| Crystal | Symmetry | System | Functional | Remark | Calculated bandgap [eV] | lab value |
|---|---|---|---|---|---|---|
| Sc2InGaN4 | P2/m | (001)-plane biaxial strain: +2.4%, cell clamped out of plane | rev-vdW-DF2 | - | 1.37 | - |
| BaSr3Ag4Sb4 | C2/m | - | BLYP | - | 0.00 | - |
| ordered Na0.6Li0.4I | Imm2 | - | PBEsol+D3(BJ) | - | 3.58 | - |
| Rb2ThAu2Se4 | C2/m | - | HSEsol | - | 1.58 | - |
| hexagonal PdTe | - | (0001) plane strained biaxially by -0.5% | PBEsol | - | 0.00 | unstrained PdTe (P63/mmc): band gap = 0 eV (a metal, no gap) |
| InGa4Al3As8 | R3m | - | HSE06 | - | 1.19 | - |
| SrCaZn2Sn2 | P3m1 | - | HSE06 | doubtful: it relaxed to a cell whose proportions differ from the given one's by over 8% | 0.00 | - |
| LuTaO4 | I41/a | on the lattice of LuVO4 | r²SCAN+D3(BJ) | - | 4.93 | - |
| Nb6Cr | C2/m | uniaxial [100] strain of -1% | HSE12s | - | 0.00 | - |
| PdSe2Br2Cl4 | P-1 | pressurized to 6 GPa | HSE06+D3 | doubtful: the cells may differ in a second way, such as a distortion that only some of them made, so their differences needn't come from the stated change | 2.33 | - |
| Cs2SeI4 | I4/mmm | (001)-plane biaxial strain: +2.4%, cell clamped out of plane | r2SCAN | - | 1.83 | - |
| Y3GaInN5 | Imm2 | - | vdW-DF3-opt2 | - | 0.56 | - |